Simulation summary

formula & space group & system & experiment & functional & remark & result \\
\hline
NbPd4 & I4/m & - & - & SevenNet-l3i5 (machine-learned potential) & - & volume 15.8 Å³/atom \\
Hf3MnPd2 & P4mm & - & - & r²SCAN & - & density of states within about 0.4 eV of the Fermi level 0.604 states/eV per atom; spin polarisation near the Fermi level -6.76 %; largest spin moment on one atom 3.837 μB \\
SrCa2Zn2(100) & I4/mmm & 4.9 Å thick film & - & HSE & doubtful: it includes the strain energy of another functional's geometry & surface energy 0.42 J/m2 \\
Au7Cd2Ag & Cm & - & - & GGA-PBEsol & - & density of states within about 0.4 eV of the Fermi level 0.285 states/eV per atom; energy of mixing from Au7Ag3 and Au7Cd3 in the C2/m structure -9.264 meV/atom \\
WPbO4 & P2_13 & bismuth dopant on a tungsten site (Bi(W)), 1 out of 4 & - & WC & - & net spin moment of the cell 1 μB; largest spin moment on one atom 0.238 μB \\
WO3 & Pm-3m & Ir substituting for W, 1 in 8 & - & GGA-PBEsol & doubtful: the moment doesn't fit the electron count, so bands are partly filled on this k-mesh & net spin moment of the cell 2.333 μB; largest spin moment on one atom 0.766 μB \\
Mg2V2O7 & C2/c & - & - & DD-r²SCANH & - & calculated widest gap near the Fermi level 6.231 eV; calculated gap between filled and empty levels 6.231 eV \\
SiP & Pnnm & - & SiP (Cmc21): volume 20.64 Å³/atom (293 K, diffraction) & r²SCAN & - & volume 20.5 Å³/atom \\